HSE06 predicts that strontium digermanide (space group Pnma) has a unit-cell parameter a of 8.804 Å, a unit-cell edge length b of 6.595 Å and a cell parameter along the c axis of 11.23 Å. When it is measured, a = 8.74, c = 11.24 Å (on the paper's own axes).
r2SCAN gives SiO2 (space group Fd-3m) an electron effective mass of 0.60 m_e. In experiments on SiO2 (amorphous), the electron mass is 0.5 m_e (film, tunnelling effective mass, thermally grown thin oxide, Fowler-Nordheim tunnelling).